Computed values

r2SCAN gives AsSeBr (space group P21/m) (remark: doubtful: it includes the strain energy of another functional's geometry) a formation energy of -0.4 eV per atom.
HSE06 gives TaAu5 (space group Cmmm) a formation energy of 0.1 eV per atom.
MACE-MPA-0 (machine-learned potential) predicts that Na4IrO4 (space group C2/m) has a formation energy of -1.3 eV per atom.
LDA gives HgCd4SSe4 (space group R3m) (remark: doubtful: it includes the strain energy of another functional's geometry) a formation energy of -0.5 eV per atom.
SevenNet-0 (machine-learned potential) predicts that TiP-type ZrAs (space group P63/mmc) (started as P63/mmc) has a formation energy of -1.1 eV per atom.
HSE06 predicts that tetragonal Mg2Ga intermetallic (space group #129) (remark: doubtful: it includes the strain energy of another functional's geometry) has a formation energy of -0.1 eV per atom. In the lab, Mg2Ga (P-62c) shows a formation enthalpy of -27.2 kJ/mol, or -0.0941 eV/atom (derived from measured fusion and liquid mixing enthalpies, fusion and mixing calorimetry).
AM05 gives orthorhombic zirconium titanium niobium nitride (ZrTiNbN3) (space group #44) (remark: doubtful: it includes the strain energy of another functional's geometry) a formation energy of -1.8 eV per atom.
mBEEF predicts that cubic CdRh2Zn intermetallic (space group #225) has a formation energy of -0.1 eV per atom.
PBEsol gives orthorhombic cesium potassium silver fluoride (CsKAgF5) (space group #47) a formation energy of -2.0 eV per atom.
r²SCAN+D3(BJ)-ATM gives monoclinic HfSTe2 (space group #11) a formation energy of -0.9 eV per atom.
PBEsol predicts that tetragonal Ca2EuZn2Ga intermetallic (space group #139) has a formation energy of -0.3 eV per atom.
PET-OMat-S (machine-learned potential) gives Ca4Pd4ZnAg (space group C2/m) a formation energy of -0.7 eV per atom.
rev-vdW-DF2 gives CdSn2As2 (space group R-3m) a formation energy of -0.1 eV per atom.
r²SCAN+rVV10 predicts that tetragonal lanthanum ruthenium zinc boride (LaRuZnB2) (space group #119) has a formation energy of -0.2 eV per atom.
LDA gives hexagonal PbAl2O4 (lead aluminate) (space group #182) a formation energy of -2.7 eV per atom.
PBEsol predicts that cubic VW3 intermetallic (space group #225) has a formation energy of -0.1 eV per atom.
MACE-MPA-0 (machine-learned potential) gives orthorhombic AsCdPSi (space group #24) a formation energy of -0.2 eV per atom.
PBEsol gives HfZrV2Ge2 (space group I4mm) a formation energy of -0.7 eV per atom.
BLYP gives trigonal BaMgO8Si2Zn2 (space group #147) a formation energy of -2.6 eV per atom.
SevenNet-l3i5 (machine-learned potential) gives hexagonal BrHOPb (space group #186) a formation energy of -1.1 eV per atom.
PBEsol gives rhombohedral C5Ge2Sn (space group #160) a formation energy of 1.0 eV per atom.
HSE06 gives tetragonal lithium barium hafnium oxide (Li2BaHfO4) (space group #121) a formation energy of -2.7 eV per atom.
optB88-vdW gives orthorhombic NO2SrTa (space group #46) (remark: doubtful: it includes the strain energy of another functional's geometry) a formation energy of -2.9 eV per atom.
PBEsol predicts that monoclinic La2Lu2S4SeTe (space group #5) has a formation energy of -1.9 eV per atom.
revTPSS predicts that cubic barium indium oxide (Ba3InO) (space group #221) (remark: doubtful: it includes the strain energy of another functional's geometry) has a formation energy of -1.3 eV per atom.
MACE-MPA-0 (machine-learned potential) predicts that triclinic In2S2SeTeZn (space group #1) has a formation energy of -0.6 eV per atom.
LDA gives Cd2SnGeP4 (space group I-4) a formation energy of -0.1 eV per atom.
HSE06 predicts that cubic SrPd4Ag intermetallic (space group #216) (remark: doubtful: it includes the strain energy of another functional's geometry) has a formation energy of -0.4 eV per atom.
r²SCAN+rVV10 predicts that rhombohedral calcium mercury iodide (Ca2HgI4) (space group #166) has a formation energy of -1.8 eV per atom.
optB88-vdW gives CaLiAuAl (space group Cmc21) (remark: doubtful: it includes the strain energy of another functional's geometry) a formation energy of -0.6 eV per atom.
PBEsol gives rhombohedral Al2Bi3Ga2P (space group #160) a formation energy of 0.0 eV per atom.
RPA@r²SCAN gives cubic ZrPd3 intermetallic (space group #221) a formation energy of -0.8 eV per atom. In the lab, ZrPd3 (P63/mmc) shows a formation enthalpy of -337.6 kJ/mol (powder, direct synthesis calorimetry).